First-principles data

Formula & Symmetry & experiment & Theory & Remark & Result \\
\hline
boron subphosphide & R$\bar{3}$m & - & revTPSS & - & theoretical minimum direct band gap 2.58 eV \\
RhGa3 & P42/mnm & RhGa3 (Cmc21): volume 15.56 Å³/atom (diffraction) & HSEsol & - & volume 16.8 Å3/atom \\
HoPt$_{3}$ & Pm$\bar{3}$m & a = 4.058 Å (ordered Cu3Au type) & revPBE+D3 & - & unit cell dimension a 4.039 angstrom \\
K2PdSe10 & Pbam & - & GGA-PBE & - & unit cell dimension a 8.584 angstrom; lattice constant b 16.843 angstrom; unit-cell edge length c 11.436 angstrom \\
cochromite (cobalt chromite) & - & saturation moment per atom 0.0257 μB (spinel, 4 K) & HSE06+D3 & D3 may have made this false & total magnetic moment per atom 0.43 Bohr magnetons per atom \\
chalcopyrite-type zinc silicon phosphide & - & band gap 2.1 eV (chalcopyrite) & OFR2 & - & theoretical bandgap 1.36 eV \\
antimony telluroiodide & C2/m & SbTeI (phase not stated): optical gap 1.28 eV (in the basal plane, E perpendicular to c) & optB86b-vdW & - & theoretical bandgap 0.73 eV \\
sodium chlorate & P2$_{1}$3 & - & HSE & - & theoretical minimum direct band gap 7.70 eV \\
α-potassium nitrate & Pnma & volume 15.96 Å³/atom (298 K, diffraction) & r²SCAN & - & volume 15.5 Å3/atom \\
alpha-thallium & - & C33 54.9 GPa (hexagonal, single crystal, 298 K), C44 7.26 GPa (single crystal, 300 K, ultrasonic pulse-echo), C66 2.7 GPa (hcp, 300 K) & LAK & - & C$_{33}$ 33.6 GPa; C$_{44}$ 5.5 GPa; C$_{66}$ 3.1 GPa \\
chalcopyrite copper gallium telluride & - & formation enthalpy -168.2 kJ/mol & HSE06, corrected for spin-orbit coupling & - & ΔH$_{f}$ -0.42 eV atom⁻¹ \\
bixbyite-type thallium(III) oxide & - & formation enthalpy -390.4 kJ/mol, or -0.8092 eV/atom (cubic, 298 K) & HSE06, corrected for spin-orbit coupling & - & ΔH$_{f}$ -0.55 eV atom⁻¹ \\
β-lead dioxide & P4$_{2}$/mnm & volume 13.88 Å³/atom (diffraction) & rev-vdW-DF2 & - & volume 14.6 Å3/atom \\
bcc chromium & - & volume 11.99 Å³/atom (diffraction) & r²SCAN & - & volume 13.0 Å3/atom \\
skutterudite LaOs$_{4}$Sb$_{12}$ & - & Debye temperature 270 K (single crystal, calorimetric, relaxation calorimetry) & HSEsol & - & Debye temperature T$_{D}$ 304 K \\
cubic CsPbCl3 & Pm-3m & shear modulus 5.67 GPa (cubic perovskite, single crystal, 323 K, isotropic Hill average from single-crystal elastic constants, ultrasonic pulse), Poisson's ratio 0.373 (cubic perovskite, 323 K, Hill average of single-crystal constants, pulse ultrasonic elastic constants) & r²SCAN+D3 & - & modulus of elasticity in shear (isotropic) 10.8 GPa; polycrystalline Young's modulus E 28.5 GPa; Poisson coefficient ν in the isotropic approximation 0.316; C$_{11}$ 60.7 GPa; C$_{12}$ 8.3 GPa; C$_{13}$ 8.3 GPa \\
beta-Ga2O3 & C2/m & formation enthalpy -1089.1 kJ/mol (β, monoclinic) & PET-OMat (a learned potential that was trained on PBE), at its own relaxed structure and not DFT's & - & ΔH$_{f}$ -1.83 eV atom⁻¹ \\
wakefieldite (cerium vanadate) & - & a = 7.383, c = 6.485 Å (zircon) & HSEsol & - & unit cell dimension a 7.334 angstrom; unit-cell edge length c 6.427 angstrom \\
praseodymium dihydride & Fm$\bar{3}$m & formation enthalpy -208 kJ/mol & AM05 & - & ΔH$_{f}$ -0.60 eV atom⁻¹ \\
3R-zirconium dichloride & - & - & r²SCAN & - & atomization energy per atom 4.70 eV atom⁻¹ \\
aluminum nitride & - & bulk modulus 210.4 GPa (wurtzite, derived from measured elastic constants) & PBE0 & - & B$_{0}$ 213 GPa \\
xenotime erbium phosphate & - & - & HSEsol & the highest of several in any direction & zone-centre longitudinal optic mode frequency 1225 1/cm \\
GdPd & Cmcm & a = 3.736, b = 10.55, c = 4.548 Å (diffraction, on the paper's own axes) & r²SCAN0 & - & unit cell dimension a 3.787 angstrom; lattice constant b 10.683 angstrom; unit-cell edge length c 4.545 angstrom \\
BeAlSiO4(OH) & P21/c & - & HSE & - & theoretical minimum direct band gap 7.67 eV \\